Computed values

Calculations on Fe3Ge (space group Fm-3m) with TASK yield a density of states within about 0.4 eV of the Fermi level of 0.690 states/eV per atom, a spin polarisation near the Fermi level of -54.38 % and a largest spin moment on one atom of 2.671 μB. Experimentally, Fe3Ge (Pm-3m) has an ordered moment of 2.2 μB (for Fe, magnetization and Mossbauer spectroscopy).
Calculations on HfPtSe3Te (space group Cm) with DFT-LDA yield a density of states within about 0.4 eV of the Fermi level of 0.238 states/eV per atom.
With DFT-LDA, we obtain for ZrNb2N3 (space group P-6m2) a density of states within about 0.4 eV of the Fermi level of 0.307 states/eV per atom.
Calculations on a neutral Au-on-Zn antisite (11-fold site) in Au2Zn3Sn2 (space group P63/mmc) (42-atom cell) with r2SCAN meta-GGA yield a density of states within about 0.4 eV of the Fermi level of 0.307 states/eV per atom.
Calculations on ordered MnP0.25As0.75 (space group Pm) with DFT (PBEsol) yield a density of states within about 0.4 eV of the Fermi level of 0.627 states/eV per atom, a spin polarisation near the Fermi level of -42.06 % and a largest spin moment on one atom of 1.651 μB.
Calculations on a neutral Te-on-S antisite (site 3 of 3) in ordered PdTe1.25S0.75 (space group P3m1) (36-atom cell) with SCAN+rVV10 yield a density of states within about 0.4 eV of the Fermi level of 0.441 states/eV per atom.
With r²SCAN+SOC, we obtain for Ba2IrPtGe (space group P4/nmm) a density of states within about 0.4 eV of the Fermi level of 0.395 states/eV per atom.
With r2SCAN meta-GGA, we obtain for N incorporated on the C sublattice in Mo5Ge3C (space group P63/mcm) (1 in 4) a density of states within about 0.4 eV of the Fermi level of 0.686 states/eV per atom.
With HSE06 hybrid DFT, we obtain for Ge substituting for C (site 3 of 5) in Nb2Si3C5 (space group P3m1) (1 in 20) a density of states within about 0.4 eV of the Fermi level of 0.262 states/eV per atom.
Calculations on a neutral missing Sb atom (4-fold site) in Sr2Rh4NiSb3 (space group P-4m2) (30-atom cell) with HSE06 hybrid DFT yield a density of states within about 0.4 eV of the Fermi level of 0.417 states/eV per atom, a spin polarisation near the Fermi level of -17.08 %, a net spin moment of the cell of 4.22 μB and a largest spin moment on one atom of 1.313 μB.
With HSE06 hybrid DFT, we obtain for Bi incorporated on the Sc sublattice in CrB-type ScSi (7.14% Bi) a density of states within about 0.4 eV of the Fermi level of 0.384 states/eV per atom.
Calculations on Al3B4N6As (space group R3m) with vdW-DF-cx yield a density of states within about 0.4 eV of the Fermi level of 0.057 states/eV per atom.